DFT results

delta-Pd2Al3 (under 4.5 GPa pressure) was studied in PET-OMAD-S (machine-learned potential) (remark: without LO-TO splitting), where its highest phonon wavenumber at q = 0 (without LO–TO splitting) equals 357 cm-1.

tetragonal Ir2CuNi (I-4m2, No. 119) was studied in PET-OMat-S (machine-learned potential), where its bulk modulus equals 241 GPa.

Within rev-vdW-DF2, rhombohedral PtTe (R-3m, No. 166) (remark: without LO-TO splitting) is found to have a highest phonon wavenumber at q = 0 (without LO–TO splitting) of 171 cm-1. As measured, PtTe (R-3m) has a highest zone-centre phonon of 185.1 cm⁻¹ (film, Raman).

AgInSO5 (C2/c) was studied in DD-RSH-CAM, where its calculated min. direct gap equals 5.581 eV.